BaHfN2 (space group #122) by SOGGA => atomic volume 18 Å³/atom
GaAl2N3 (space group #186) by PET-OMat-S (machine-learned potential) => atomic volume 11 Å³/atom
ordered Hg0.25Cd0.75Se0.5Te0.5 (space group #35) by DFT (LDA) => atomic volume 30 Å³/atom
CdMnTe2 (space group #25) by hybrid DFT (HSE06) (remark: not the ground state) => atomic volume 34 Å³/atom
ordered ScSb0.2As0.8 (space group #71) by SevenNet-0 (machine-learned potential) => atomic volume 22 Å³/atom
gamma-iron disilicide by r2SCAN-L => atomic volume 13 Å³/atom [measured: FeSi2 (P4/mmm): volume = 12.47 Å³/atom (diffraction)]
WTi2Ru5 (space group #42) by DFT (r2SCAN) => atomic volume 14 Å³/atom
LiScAgAl (space group #216) by HSE12s => atomic volume 17 Å³/atom
NaBeAs (space group #194) by PET-MAD-S 1.6 (machine-learned potential) => atomic volume 19 Å³/atom [measured: volume = 18.85 Å³/atom (diffraction)]
InAl3AsBi3 (space group Amm2) by DFT (r2SCAN) => atomic volume 31 Å³/atom
VNi2Si2 (space group #139) by hybrid DFT (HSE06) => atomic volume 12 Å³/atom
CaAu2Te2 (space group #164) by optPBE-vdW => atomic volume 30 Å³/atom
ordered Mg0.5Zn0.5O (space group #59) by DFT (PBEsol) => atomic volume 10 Å³/atom
NaBaAgPbSe4 (space group #82) by hybrid DFT (HSE06) => atomic volume 30 Å³/atom
ordered Mg0.2Hg0.6Zn0.2S (space group #160) by DFT (PBEsol) => atomic volume 24 Å³/atom
calcium metavanadate (space group #12) by DFT (PBEsol) (remark: doubtful: two programs disagree under PBEsol) => atomic volume 15 Å³/atom
Ru2Pt (space group #187) by HSEsol => atomic volume 14 Å³/atom
Zr2AgAl (space group #123) by EAM (force field) => atomic volume 21 Å³/atom
sodium tetrachloroindate (space group #82) by DFT (r2SCAN) (remark: doubtful: two programs disagree under PBEsol) => atomic volume 33 Å³/atom
CaGeSe2 (space group #6) by DFT (r2SCAN) => atomic volume 26 Å³/atom
CsAgPdO2 (space group C2/m) by mBEEF => atomic volume 19 Å³/atom
Au2In5Sn3 (space group #1) by HISS => atomic volume 25 Å³/atom
Cs2Na2TiTe4 (space group #21) by DFT (r2SCAN) => atomic volume 43 Å³/atom
barium zincate (space group #152) by r2SCAN+rVV10 => atomic volume 17 Å³/atom [measured: volume = 17.00 Å³/atom (diffraction)]